Calculated properties

optB86b-vdW run on C4 Hf2 Nb1 Ta1 in P2/m, No. 10 finished: volume = 12 Å³ per atom
PBEsol run on RbTcF6 in Fm-3m, +3% biaxial strain in the (110) plane, other dimensions held (remark: doubtful: the average over energy may be far from the value at the Fermi level itself, and can even change the other way) finished: density of states within about 0.2 eV of the Fermi level = 2.079 states/eV per atom
PET-OMat-S (machine-learned potential) run on Ge1 P1 in R3m, No. 160 (remark: doubtful: it includes the strain energy of another functional's geometry) finished: formation energy = 0.0 eV per atom; vs expt.: Ge1 P1 (C2/m): formation enthalpy = -21 kJ/mol, or -0.109 eV/atom (298.15 K)
vdW-DF-cx run on Mg2CaBN3 in P63/mmc, -1.5% biaxial strain in the (0001) plane, other dimensions held finished: density of states within about 0.4 eV of the Fermi level = 0.182 states/eV per atom
LDA (VWN) run on FeCoS2 in P-4m2 finished: density of states within about 0.4 eV of the Fermi level = 0.546 states/eV per atom
PBEsol run on Ba4Zr3PbO12 in Im-3m finished: Poisson's ratio (Hill average) = 0.257, longitudinal speed of sound in a polycrystal = 6.290 km/s, transverse speed of sound in a polycrystal = 3.597 km/s, elastic Debye temperature = 484.4 K
PBEsol run on Ge1 Mo1 Si3 V1 in Cm, No. 8, +4.5% (100) biaxial strain finished: density of states within about 0.2 eV of the Fermi level = 0.383 states/eV per atom, energy relative to the unstrained cell = 63.35 meV/atom, mean in-plane stress, positive in tension = 15.58 GPa
PBEsol run on Nb1 O4 Rb4 in C2/m, No. 12 (remark: without LO-TO splitting) finished: highest zone-center phonon = 702 cm⁻¹
HSE06 run on Mg1 Ru2 V1 in Fm-3m, No. 225, at 10 GPa finished: density of states within about 0.2 eV of the Fermi level = 0.621 states/eV per atom, mean Fermi velocity = 4.659 10⁵ m/s
LDA run on CsMgSbBr6 in P312 finished: bulk modulus = 17 GPa
HSE06 run on Ga1 Na1 O8 Se2 in C2/m, No. 12 (remark: doubtful) finished: hole mass (harmonic mean over directions) = 1.947 m_e
PBEsol run on Al1 La1 Se2 in Pmn2₁, No. 31 finished: formation energy = -1.4 eV per atom
optB88-vdW run on Mg2 Sn1 Te4 Tl2 in C2/m, No. 12 finished: electron effective mass = 0.19 electron masses
B3LYP run on Cd1 K1 Na1 O2 in C2/m, No. 12 finished: computed band gap = 2.7 eV
r²SCAN run on C4 Nb3 Zr3 in C2, No. 5 finished: phonon-limited resistivity at 300 K = 98 μΩ cm
PET-OMAD-S (machine-learned potential) run on Ba1 O8 Ti1 V2 in P-3m1, No. 164 finished: shear modulus (Hill average) = 31.65 GPa, Young's modulus (Hill average) = 82.97 GPa, elastic constant C11 = 143.0 GPa, elastic constant C12 = 73.03 GPa, elastic constant C13 = 38.74 GPa, elastic constant C33 = 96.31 GPa
HSE06 run on Cl4 Cu2 Zn1 in P-42m, No. 111 finished: volume = 23 Å³ per atom
HSE06 run on Pd1 Rh1 Ti4 in P4/mmm, No. 123 finished: lowest optical phonon at the zone centre (negative if imaginary) = 101.1 cm⁻¹
HSE06+D3 run on GaCl in C2/m, +2.4% shear strain between [100] and [010] finished: computed smallest direct gap = 1.466 eV, energy relative to the unstrained cell = 0.751 meV/atom, shear stress = 0.348 GPa
HSE06 run on Mo2 S1 Se7 W2 in P3m1, No. 156 finished: computed smallest direct gap = 1.047 eV
PBEsol run on CsLi2Cl2I in P21/m (remark: doubtful) finished: hole mass (harmonic mean over directions) = 2.098 m_e
HSE06 run on Ag1 Cu2 I4 in P-42m, No. 111, -2.4% (001) biaxial strain finished: computed band gap = 0.0 eV
PET-OMat-S (machine-learned potential) run on Sr2MgAg in R3m finished: elastic constant C44 = 7.26 GPa, Poisson's ratio (Hill average) = 0.326, longitudinal speed of sound in a polycrystal = 2.842 km/s, transverse speed of sound in a polycrystal = 1.444 km/s, elastic Debye temperature = 142.2 K
PBEsol run on rock-salt HfN in Fm-3m, +0.8% uniaxial strain along [111] finished: resistivity times mean free path, ρλ (in the basal plane) = 6.601 10⁻¹⁶ Ω m², resistivity times mean free path, ρλ (along c) = 6.356 10⁻¹⁶ Ω m², energy relative to the unstrained cell = 0.671 meV/atom, uniaxial stress, positive in tension = 2.418 GPa
SOGGA run on Ca1 Ge1 in Cmcm, No. 63 finished: density of states within about 0.4 eV of the Fermi level = 0.436 states/eV per atom
r²SCAN run on Se1 V3 in Pm-3n, No. 223 finished: lowest optical phonon at the zone centre (negative if imaginary) = 150.9 cm⁻¹
r²SCAN run on K1 La1 O6 Ti2 in C2/m, No. 12, +1% uniaxial deformation along [010] finished: lowest optical phonon at the zone centre (negative if imaginary) = 30.84 cm⁻¹, mean electronic relative permittivity = 3.483, long-wavelength refractive index (mean over directions) = 1.866
PET-OMat-S (machine-learned potential) run on K1 Li1 Se1 in P4/nmm, No. 129 finished: volume = 25 Å³ per atom; vs expt.: volume = 24.62 Å³/atom (diffraction)
r²SCAN+SOC run on Ge4 Hf1 Mo1 in C2/m, No. 12 finished: volume = 16 Å³ per atom
PBEsol run on Al3 As4 B3 Sb2 in P3m1, No. 156 finished: volume = 20 Å³ per atom
optB88-vdW run on Hf2 S3 Te1 in Pm, No. 6 finished: volume = 25 Å³ per atom
mBEEF run on rock-salt SrO in Fm-3m, +0.75% uniaxial strain along [001] finished: computed smallest direct gap = 4.127 eV; vs expt.: unstrained SrO (NaCl structure, Fm-3m): smallest direct gap = 5.79 eV (2 K, at X)